orthorhombic LiNiPO4 (space group Pnma) by HSE06+D3 (remark: D3 may have made this false) → calculated E_g^dir 5.70 eV; vs measured: optical gap = 5.1 eV (powder, main absorption edge in diffuse reflectance)
cubic Tm2CdS4 (space group Fd-3m), at the r²SCAN equilibrium geometry by HISS (remark: 4f levels left out) → calculated bandgap energy 2.64 eV; vs measured: optical gap = 2.4 eV (spinel, approximate, optical absorption)